First-principles data

* Ti5Li2N6 [R-3m]: GGA-PBEsol bulk modulus 188 GPa
* Ga2Ti6O [Fm-3m]: r²SCAN bulk modulus 146 GPa
* Ru3Ba2O9 [I23]: r²SCAN bulk modulus 93 GPa
* Sn2PtCaO6 [Cmmm]: r²SCAN bulk modulus 178 GPa
* GaTi2N MAX phase: r²SCAN bulk modulus 172 GPa; vs expt.: bulk modulus = 189 GPa (powder, synchrotron XRD in a diamond anvil cell to 50 GPa)
* WMgTbLiN4 [Pc]: r²SCAN bulk modulus 86 GPa
* Sr2KAs [R-3m]: r2SCAN+rVV10 bulk modulus 11 GPa
* SnPbZn12Nd4Ge4 [Pm]: r²SCAN bulk modulus 78 GPa
* Th2LuSi6C2N9 [P4bm]: r²SCAN bulk modulus 146 GPa
* Ca3V2O8 [C2/c]: r2SCAN+U bulk modulus 87 GPa; vs expt.: Ca3V2O8 (trigonal whitlockite-related, R3c): bulk modulus = 69 GPa (296 K, high-pressure synchrotron powder XRD)
* GaInZnAs2S [Cm]: r²SCAN bulk modulus 66 GPa
* Ta2Ti [P-3m1]: r2SCAN+D4 bulk modulus 166 GPa
* Ga3ZnKP4 [P3m1]: GGA-PBEsol bulk modulus 59 GPa
* Al2Cr3Ge4 [C2]: r²SCAN bulk modulus 95 GPa
* AlRu4Si3 [R-3m]: r²SCAN bulk modulus 269 GPa
* MnCd3O4 [Cmmm]: r2SCAN+U bulk modulus 152 GPa